Simulation summary

At the the RPA on the volume (on r2SCAN's orbitals) level, orthorhombic SrZn2 (space group Imma, orthorhombic) shows a V0 (RPA) of 23.35 Å^3/atom. Experiment gives it a volume of 24.28 Å³/atom (diffraction).